DFT results

crystal; space group; system; functional; remark; result; measured
InScN2; P3m1, #156; -; PBE; -; volume 15.2 Å³ per atom; -
cubic SrTiO3; -; -; revPBE; -; calculated band gap 1.78 eV; band gap 3.2 eV (powder, photoelectrochemical photocurrent spectrum)
InAl5N6; Cm, #8; -; HSE06@PBE; -; calculated smallest direct gap 3.603 eV; -
B1 ZnTe; -; -; PBEsol; -; volume 22.9 Å³ per atom; ZnTe (F-43m): volume 28.08 Å³/atom (diffraction)
HfZrTi2O8; Pmm2; at 5 GPa; PBEsol; -; "lattice constant a 3.439 Å; lattice constant b 3.471 Å; lattice constant c 10.13 Å; density 6.777 g/cm³; mean distance to the nearest neighbour 1.976 Å; shortest distance from Hf to its first shell of neighbours 2.007 Å"; -
PbRu3O8; Cmmm, #65; -; PBEsol; -; formation energy -1.00 eV per atom; -
WSe3; P4/nmm, #129; -; PBE; doubtful; lattice constant c 6.771 Å; -
FeCo2Pt; Fm-3m, #225; -; LDA; -; magnetic moment 1.58 μB per atom; -
Ta2W3N5; P-6m2, #187; +2.4% biaxial strain in the (0001) plane; PET-OMAD-S (machine-learned potential); -; volume 10.6 Å³ per atom; -
FeMn3Zn4; P4/mmm; -; PBEsol; -; volume 12.5 Å³ per atom; -
SnGeBi4Te8; -; ultrathin sheet, +0.75% uniaxial strain in its plane, at right angles to a shortest lattice vector; HSE06@PBE; -; calculated band gap 0.98 eV; -
MgCd3S4; R3m, #160; +0.8% uniaxial strain along [0001]; PBE; doubtful: the differences between the cells may be largely numerical noise or rounding; hole mass (harmonic mean over directions) 0.419 m_e; -
TaPtS4; P2/m, #10; -; optB88-vdW; -; formation energy -0.81 eV per atom; -
zinc-blende ZnS; F-43m; -1.6% uniaxial strain along [110]; RPBE; -; calculated band gap 2.13 eV; unstrained ZnS (sphalerite, F-43m): band gap 3.54 eV (298 K)
HfNbB4; P6/mmm; -; PBEsol; -; bulk modulus 281 GPa; -
WTe2; -; ultrathin sheet; LDA; -; ionization energy 4.90 eV; -
Hg3S2Se; C2; -; PBE+D3(BJ); without LO-TO splitting; highest zone-center phonon 318 cm⁻¹; -
pyrite-type OsSe2; -; -; PBEsol; -; volume 17.5 Å³ per atom; volume 17.52 Å³/atom (diffraction)
Hf2Mo3N5; I4/mmm, #139; -; SevenNet-0 (machine-learned potential); -; volume 10.9 Å³ per atom; -
GeF2; Pnma, #62; -0.75% biaxial strain in the (001) plane; revPBE+D3(BJ); doubtful; hole mass (harmonic mean over directions) 6.121 m_e; -
Ga2Al4N3Sb3; P3m1; at 1 GPa; r²SCAN+rVV10; -; change in volume -1.442 %; -
HfSnGe2O8; Cmm2, #35; -2.4% biaxial strain in the (010) plane; mBJ; -; hole mass (harmonic mean over directions) 2.027 m_e; -
Mo2CB; R-3m, #166; -; LDA+SOC; -; "density of states within about 0.2 eV of the Fermi level 0.382 states/eV per atom; mean Fermi velocity 3.992 10⁵ m/s"; -
CdZnSb4; F222, #22; -; PBE; -; volume 30.6 Å³ per atom; -